Calculated properties

Li2MgRuH6 (lithium magnesium ruthenium hydride) (P-31m, trigonal)
functional: r²SCAN
V/N: 10.4 Å^3/atom

ThIr2Sn2 (P4/nmm)
functional: r²SCAN
V/N: 21.4 Å^3/atom

Tl2Hg3S4 (Ibam)
functional: r²SCAN+rVV10
V/N: 25.8 Å^3/atom
experiment: Tl2Hg3S4 (C2/c): volume 25.07 Å³/atom (293 K, diffraction)

Mn2BO6C (P-1, triclinic)
functional: r²SCAN
V/N: 9.6 Å^3/atom

NH4SiBr3 (R3m, rhombohedral)
functional: r²SCAN+D4
V/N: 19.0 Å^3/atom

MgCoGa2 (Cmcm)
functional: r²SCAN
V/N: 15.2 Å^3/atom

Li11Co2N7 (lithium cobalt nitride) (P1, triclinic)
functional: r²SCAN
V/N: 9.2 Å^3/atom

Li9C4N11 (I-4, tetragonal)
functional: r²SCAN
V/N: 12.3 Å^3/atom

Li3Ga2H8(BH4) (P2/c)
functional: r²SCAN
V/N: 10.6 Å^3/atom

intermetallic Y2PtTl (P21/m, monoclinic)
functional: r²SCAN
V/N: 24.9 Å^3/atom

intermetallic ThIrAl (Pnma, orthorhombic)
functional: r²SCAN
V/N: 20.6 Å^3/atom

W2AlSi3 (P4mm)
functional: r²SCAN
V/N: 13.8 Å^3/atom

Ba2LaBiO6 (C2/m)
functional: GGA-PBE
V/N: 17.4 Å^3/atom

Mg3B2N4 (P2/c, monoclinic)
functional: r²SCAN
V/N: 14.4 Å^3/atom

intermetallic MgAu2 (I4/mmm, tetragonal)
functional: r²SCAN
V/N: 17.6 Å^3/atom

Be2I3Cl (C2, monoclinic)
functional: r²SCAN+rVV10
V/N: 29.9 Å^3/atom